{"compound": "ZnS", "space_group": "R3m", "method": "DD-RSH-CAM with spin-orbit coupling", "calculated band gap [eV]": 4.1, "experiment": "ZnS (phase not stated): band gap = 3.6 eV (300 K)"}
{"compound": "Mg2SnGeP4", "space_group": "I-4", "method": "DFT-HSE06", "calculated band gap [eV]": 2.3}
{"compound": "Ag4MoTeO8", "space_group": "F-43m", "method": "DFT-r2SCAN", "calculated band gap [eV]": 0.6}
{"compound": "MgCd3Te4", "space_group": "I-42m", "method": "G0W0 with spin-orbit coupling", "calculated band gap [eV]": 2.1}
{"compound": "LiHCO3", "space_group": "P21/c", "method": "DFT-HSE06", "calculated band gap [eV]": 7.8}
{"compound": "RbTl3V2O7", "space_group": "P-3m1", "method": "DFT-HSE06", "calculated band gap [eV]": 3.3}
{"compound": "ordered Li2SrGe0.8Si0.2O4", "space_group": "I-4", "method": "DFT-HSE06", "calculated band gap [eV]": 6.1}
{"compound": "magnesium metagermanate", "space_group": "Pnma", "method": "HSE06 with spin-orbit coupling", "calculated band gap [eV]": 4.7, "experiment": "MgGeO3 (Pbca): optical gap = 5.68 eV (polycrystal, 295 K, diffuse reflectance)"}
{"compound": "vanadium(III) sulfide", "space_group": "P21/m", "method": "DFT-r2SCAN", "calculated band gap [eV]": 0.2}
{"compound": "Pb2U3O11", "space_group": "Cm", "method": "DD-r2SCANH with spin-orbit coupling", "calculated band gap [eV]": 3.6}
{"compound": "WPtAg", "space_group": "R-3m", "method": "DFT-r2SCAN", "calculated band gap [eV]": 0.0}
{"compound": "ScIn2O2", "space_group": "P-3m1", "method": "DFT-r2SCAN", "calculated band gap [eV]": 0.0}